With r2SCAN meta-GGA, we obtain for Ag an avg. Fermi velocity vF of 14.68 10⁵ m/s, a direction-averaged ωp of 9.334 eV and a ⟨ρλ⟩ (orientational average) of 8.509 10⁻¹⁶ Ω m². As measured, it has a plasma energy of 9.01 eV.

Calculations on NaInO2 [R-3m] (-0.75% uniaxial strain along [0001]) with DFT (PBEsol) yield an electron effective mass m* of 0.27 m₀.

Calculations on AlIn3Sb4 [No. 115] with PET-OMAD-S (machine-learned potential) (remark: without LO-TO splitting) yield a maximum zone-center phonon frequency (no LO-TO splitting) of 304 cm-1.

With GW (G0W0@PBE), we obtain for InP (+2% biaxial strain parallel to (111)) a theoretical band gap of 0.94 eV. In the lab, unstrained InP (cubic (-43m), F-43m) shows a band gap of 1.35 eV.

Calculations on NbP [No. 63] with DFT (PBE) yield a formation energy per atom of -0.77 eV atom⁻¹.

Calculations on InZrN2 [No. 123] (1:1 superlattice) with WC yield a mean atomic volume of 12.4 Å3/atom.

With PET-OMat-S (machine-learned potential), we obtain for InGaBN3 [Imm2] a mean atomic volume of 10.7 Å3/atom.

Calculations on ZnMgO2 [No. 123] (+1.2% biaxial strain parallel to (001)) with AM05 yield a mean atomic volume of 9.8 Å3/atom.

With r2SCAN+D4, we obtain for Al2PSb [P3m1] (at 0.5 GPa) an electron effective mass m* of 0.19 m₀.

With DFT (PBEsol), we obtain for Ti2CSn MAX phase (under uniaxial strain of -2% in the [0001] direction) a phonon resistivity ρph perpendicular to c at T = 300 K of 10.47 μΩ·cm, an electron-phonon mass enhancement parameter λ of 0.241 and an electron mean free path at 300 K of 10.80 nm.

With PBEsol+D3(BJ), we obtain for ZnMg3O4 [No. 221] (-3% biaxial strain parallel to (001)) an E_strained − E_unstrained of 20.77 meV/atom and a half-trace of the in-plane stress tensor (compression negative) of -12.92 GPa.

With PBE+D3(BJ), we obtain for 2H-SnS2 (+2% biaxial strain parallel to (0001)) an electron effective mass m* of 0.39 m₀.

Calculations on NbRuAl2 [I-4m2] with SevenNet-0 (machine-learned potential) yield a formation energy per atom of -0.48 eV atom⁻¹.

Calculations on TiHfCN [No. 156] with DFT (PBEsol) yield a ⟨ρλ⟩ (orientational average) of 11.26 10⁻¹⁶ Ω m², an in-plane ρ0 × λ (⊥ c) of 14.03 10⁻¹⁶ Ω m², an out-of-plane (c-axis) ρλ product of 8.070 10⁻¹⁶ Ω m² and a Hill-averaged Poisson ratio of 0.365. Experiment gives TiHfCN (alloy, Fm-3m) a Poisson's ratio of 0.21 (sound velocity).

Calculations on M'-type TaYO4 with DFT (PBEsol) yield an elastic Debye temperature θD of 451.8 K.

Calculations on zinc-blende BN (+0.5% biaxial strain parallel to (001)) with GW (G0W0@PBE) yield a theoretical lowest direct bandgap of 10.93 eV. In experiments on BN (hexagonal (h-BN), P63/mmc), the smallest direct gap is 6.4 eV (film, 300 K, photocurrent spectroscopy).

Calculations on OsO2 [P42/mnm] (-3% biaxial strain in the (110) plane) with DFT (PBEsol) yield a theoretical band gap of 0.00 eV.

With PET-OMAD-S (machine-learned potential), we obtain for Mg2BaSbAs [No. 12] a formation energy per atom of -0.85 eV atom⁻¹.

With DFT (PBEsol), we obtain for Cu2RhPt [P4mm] an elastic Debye temperature θD of 350.7 K.

With GW (G0W0@PBE), we obtain for AlInP2 [No. 115] (under uniaxial strain of +1.6% in the [110] direction) a theoretical band gap of 2.19 eV. Experiment gives Al0.5In0.5P (alloy, F-43m) a smallest direct gap of 2.61 eV (film, 6e+17 carriers per cm³, p-type cladding layer in laser structure, photoreflectance).

Calculations on hexagonal La2O2S (+2.4% biaxial strain parallel to (0001)) with r2SCAN meta-GGA yield a direction-averaged hole mass mh (harmonic mean) of 1.946 m₀, an E_strained − E_unstrained of 11.86 meV/atom and a half-trace of the in-plane stress tensor (compression negative) of 3.915 GPa.

Calculations on AlYScN3 [No. 156] with HSE03 yield a theoretical lowest direct bandgap of 2.398 eV.

Calculations on Cd2SSe [No. 115] (under uniaxial strain of +1% in the [001] direction) with WC yield an electron effective mass m* of 0.07 m₀.

Calculations on Ga2AlAs3 [I-4m2] with HSE06@PBE yield a theoretical band gap of 1.61 eV.